First-principles data

At the GGA-PBEsol level, monoclinic ordered MnS₀.₅Te₀.₅ (Pm, #6) ([100] axis strained uniaxially by +1.5%) shows a net magnetization of 0.00 μ_B/atom.
At the GGA-PBEsol level, cubic CuO₄Rh₂ ((001) in-plane biaxial strain of +0.5%) shows a net magnetization of 0.11 μ_B/atom.
According to revTPSS, B2 cobalt aluminide has a net magnetization of 0.00 μ_B/atom.
At the vdW-DF-cx level, perovskite potassium nickel trifluoride ((001) in-plane biaxial strain of +1.5%) shows a net magnetization of 0.00 μ_B/atom.
According to GGA-PBEsol, tetragonal strontium iron cobalt oxide Sr₂FeCoO₆ (P4/mmm, #123) has a net magnetization of 0.59 μ_B/atom. Experiment gives SrFe0.5Co0.5O3 (alloy, Pm-3m) a saturation moment per atom of 0.6 μB.
According to GGA-PBE, orthorhombic Ir-Ni-Cu compound IrNi₂Cu (Pmmm, #47) (remark: doubtful) has a net magnetization of 0.13 μ_B/atom.
At the r2SCAN+rVV10 level, orthorhombic Gd-Co-Ni compound GdCoNi₄ (Cmmm, #65) ([100] axis strained uniaxially by +1.5%) shows a net magnetization of 1.73 μ_B/atom.
According to AM05, cubic Co-Ti compound CoTi (Pm3̄m, #221) (remark: not the ground state; doubtful) has a net magnetization of 0.16 μ_B/atom.
At the GGA-PBEsol level, rhombohedral manganese metastannate (R3̄, #148) (keeping the MnGeO₃ lattice) shows a net magnetization of 0.00 μ_B/atom.
At the WC level, CuAl2-type iron distannide (AFM, alternating (001) planes) shows a net magnetization of 0.00 μ_B/atom.
According to GGA-PBEsol, an ultrathin sheet of MnSSe has a net magnetization of 0.87 μ_B/atom.
According to DFT-LDA, Hf3V2Se10 (P-3m1) has a net magnetization of 0.14 μ_B/atom.